Simulation summary

In experiments on Hg(IO3)2 (P21), the volume is 15.72 Å³/atom (diffraction). When Hg(IO₃)₂ (Pca2₁) is calculated with r²SCAN+rVV10, the volume per atom is 15.2 Å3/atom.

When Na₂N (Immm) is calculated with rev-vdW-DF2, the volume per atom is 24.4 Å3/atom.

We ran r²SCAN+rVV10 on W4Se5S3 (R3m) and found that its ε_s is 11.5.

When ordered Cd₀.₂₅Zn₀.₇₅Sb₂ (P2₁) is calculated with r²SCAN+rVV10, the modulus of rigidity is 22 GPa and the Young modulus is 57 GPa.